Simulation summary

Compound  Symmetry  Case  observed  Functional  Remark  Result
K2S(111) slab  Fm-3m, #225  8.3 Å thin film  -  HSE06@PBE  -  ionization potential 3.98 eV
4H-SiC  -  -  SiC (cubic, F-43m): smallest direct gap = 6.0 eV (300 K)  GLLB-SC  -  computed minimum direct band gap 4.724 eV
BiSbS3  R3m  sheet, 2 layers  -  DFT (LDA)  doubtful  electron affinity 5.54 eV
TiS  P-6m2, #187  Ti-site Hf (HfTi), 1 out of 18  -  vdW-DF-cx  -  density of electronic states g(E) within roughly 0.4 eV on either side of the Fermi level 0.330 states/eV per atom
TiSnS4  Imma, #74  -  -  rSCAN  doubtful: it includes the strain energy of another functional's geometry  formation energy -0.93 eV atom⁻¹
WMoN2  P3m1, #156  -  -  DFT (LDA)  -  unit cell dimension a 2.818 Å; cell parameter along the c axis 11.33 Å
NiAs-type BiNi(10-10) slab  P63/mmc, #194  7.1 Å thin film  -  DFT-PBE  doubtful: it includes the strain energy of another functional's geometry  surface formation energy 0.70 J m-2
BiSb3SeTe5  -  Te-site P (PTe) (site 1 of 5) in a sheet, 10% P doping  -  DFT-PBEsol  -  computed largest energy gap near the Fermi level 0.686 eV; computed E_LUMO − E_HOMO 0.000 eV
Al2AsSb  P3m1  (11-20) surface, 8.4 Å film  -  DFT-PBEsol  -  surface formation energy 0.57 J m-2
Li4SrCaNb4O14  Amm2, #38  -  -  DFT-PBEsol  -  computed energy band gap 2.00 eV
B2O3  R-3c, #167  -  B2O3 (amorphous): optical gap = 7.2 eV  SCAN  -  computed energy band gap 5.31 eV
Na4IrO4(001) slab  I4/m, #87  9.4 Å thin film  -  DFT-PBE  doubtful: it includes the strain energy of another functional's geometry  surface formation energy 0.48 J m-2
In3GaP4  Cm, #8  -  In0.75Ga0.25P (P63mc): band gap = 1.6 eV (nanostructure, 10 K, photoluminescence assigned to band-to-band emission)  r2SCAN+rVV10  -  computed energy band gap 1.07 eV
Nb2SSe3  P3m1, #156  neutral interstitial B atom (B_i), simulation box of 24 atoms  -  r2SCAN+rVV10  doubtful  density of electronic states g(E) within roughly 0.4 eV on either side of the Fermi level 0.435 states/eV per atom
Ti3Ta3C4Si2  P3m1, #156  -  -  DFT-PBE  -  unit cell dimension a 3.127 Å; cell parameter along the c axis 17.79 Å
ZrAs2(010) slab  Pnma, #62  5.5 Å thin film  -  PET-MAD-S 1.6 (machine-learned potential)  -  surface formation energy 1.31 J m-2